{"formula": "Co2MoGe", "sg": "P6_3/mmc, No. 194", "xc": "a learned potential, on a structure that the potential relaxed and DFT didn't", "equilibrium volume V0 from ML force field relaxation only (no DFT relaxation) [Å^3/atom]": 12.64, "MLIP formation energy (MLIP-relaxed structure, no DFT relaxation) [eV/atom]": -0.074, "MLIP energy above competing phases (MLIP-relaxed structure, no DFT relaxation) [meV/atom]": 66}
{"formula": "YH2IO6", "sg": "P1", "xc": "a learned potential, on a structure that the potential relaxed and DFT didn't", "equilibrium volume V0 from ML force field relaxation only (no DFT relaxation) [Å^3/atom]": 11.52, "MLIP formation energy (MLIP-relaxed structure, no DFT relaxation) [eV/atom]": -1.437, "MLIP energy above competing phases (MLIP-relaxed structure, no DFT relaxation) [meV/atom]": 96}
{"formula": "CaIn5Sb3", "sg": "P-43m, No. 215", "xc": "a learned potential, on a structure that the potential relaxed and DFT didn't", "equilibrium volume V0 from ML force field relaxation only (no DFT relaxation) [Å^3/atom]": 32.92, "MLIP formation energy (MLIP-relaxed structure, no DFT relaxation) [eV/atom]": -0.180, "MLIP energy above competing phases (MLIP-relaxed structure, no DFT relaxation) [meV/atom]": 150}
{"formula": "Nb2WC3", "sg": "Pnma, No. 62", "xc": "a learned potential, on a structure that the potential relaxed and DFT didn't", "equilibrium volume V0 from ML force field relaxation only (no DFT relaxation) [Å^3/atom]": 10.79, "MLIP formation energy (MLIP-relaxed structure, no DFT relaxation) [eV/atom]": -0.452, "MLIP energy above competing phases (MLIP-relaxed structure, no DFT relaxation) [meV/atom]": 72}
{"formula": "MgB6C2", "sg": "R3m, No. 160", "xc": "a learned potential, on a structure that the potential relaxed and DFT didn't", "equilibrium volume V0 from ML force field relaxation only (no DFT relaxation) [Å^3/atom]": 7.99, "MLIP formation energy (MLIP-relaxed structure, no DFT relaxation) [eV/atom]": -0.002, "MLIP energy above competing phases (MLIP-relaxed structure, no DFT relaxation) [meV/atom]": 213}
{"formula": "LaFeO3", "sg": "Cmcm", "xc": "a learned potential, on a structure that the potential relaxed and DFT didn't", "equilibrium volume V0 from ML force field relaxation only (no DFT relaxation) [Å^3/atom]": 15.07, "MLIP formation energy (MLIP-relaxed structure, no DFT relaxation) [eV/atom]": -2.790, "MLIP energy above competing phases (MLIP-relaxed structure, no DFT relaxation) [meV/atom]": 85, "measured": "LaFeO3 (Pnma): volume 12.10 Å³/atom (50 K, diffraction), formation enthalpy -1374 kJ/mol, or -2.848 eV/atom (298 K)"}
{"formula": "ScSi", "sg": "Cmcm, No. 63", "xc": "a learned potential, on a structure that the potential relaxed and DFT didn't", "equilibrium volume V0 from ML force field relaxation only (no DFT relaxation) [Å^3/atom]": 17.85, "MLIP formation energy (MLIP-relaxed structure, no DFT relaxation) [eV/atom]": -0.783, "MLIP energy above competing phases (MLIP-relaxed structure, no DFT relaxation) [meV/atom]": 38}
{"formula": "SrCd2Te2O7", "sg": "P1, No. 1", "xc": "a learned potential, on a structure that the potential relaxed and DFT didn't", "equilibrium volume V0 from ML force field relaxation only (no DFT relaxation) [Å^3/atom]": 14.91, "MLIP formation energy (MLIP-relaxed structure, no DFT relaxation) [eV/atom]": -1.598, "MLIP energy above competing phases (MLIP-relaxed structure, no DFT relaxation) [meV/atom]": 90}